Calculated properties

Task: estimate the PBEsol result for MgZn3Hg2S2Se4 (Cm).
Answer: average electron effective mass 0.07 m₀

Task: estimate the PBEsol result for ZnCd<sub>3</sub>S<sub>4</sub> (P-43m).
Answer: calculated E<sub>g</sub>^dir 1.203 eV

Q: What does rev-vdW-DF2 give for InAs<sub>7</sub>O<sub>12</sub> (P1)?
A: The average volume per atom is 14.7 Å^3/atom.

Q: What does HISS give for C<sub>14</sub>H<sub>14</sub>N<sub>4</sub>O<sub>6</sub> (P-1) (-1.5% uniaxial strain along [100])?
A: The calculated E<sub>g</sub>^dir is 4.221 eV.

Q: What does PBEsol give for SnCaC<sub>2</sub>O<sub>6</sub> (R-3)?
A: The elastic tensor component C<sub>13</sub> is 61.05 GPa, the elastic tensor component C<sub>33</sub> is 75.24 GPa, the elastic tensor component C<sub>44</sub> is 27.84 GPa, the ν<sub>H</sub> is 0.354, the longitudinal acoustic velocity (polycrystalline average) is 5.541 km s⁻¹ and the polycrystalline shear wave velocity is 2.634 km s⁻¹.

Q: What does PBEsol+DMFT give for Ni<sub>3</sub>Mo (Pmmn)?
A: The largest screened d-shell local moment in the paramagnetic phase is 0.148 μB, the instantaneous d-shell moment (maximum over sites) is 1.794 μB and the mass enhancement factor is 1.341.

Q: What does r2SCAN+rVV10 give for FeSbO<sub>4</sub> (I4<sub>1</sub>md) (+2.4% biaxial strain in the (001) plane) (remark: doubtful: the result may have an error that comes from the set-up or the analysis)?
A: The maximum atom-resolved spin moment is 4.025 μB.

Q: What does r²SCAN give for SnZnCu<sub>2</sub>S<sub>4</sub> (Ama2)?
A: The average volume per atom is 19.8 Å^3/atom.
As measured, SnZnCu2S4 (I-4) has a volume of 20.02 Å³/atom (293 K, diffraction).

Q: What does LDA give for Sc2N3 (P-3m1) (on the lattice of U2N3)?
A: The lowest ω<sub>opt</sub>(Γ) (< 0 if imaginary) is -183.9 1/cm.

Q: What does PET-MAD-S 1.6 (machine-learned potential) give for Ag<sub>2</sub>SrGeS<sub>3</sub>Se (P2)?
A: The E<sub>f</sub> is -0.88 eV per atom.

Q: What does MS2 give for TaV2MoO6 (R3)?
A: The DOS near E<sub>F</sub> (about ±0.2 eV) is 0.312 states/eV per atom, the spin polarization around the Fermi energy is -48.21 % and the maximum atom-resolved spin moment is 1.826 μB.

Q: What does HSE12 give for AlIr2Cu21 (P2/m)?
A: The calculated band-gap energy is 0.00 eV.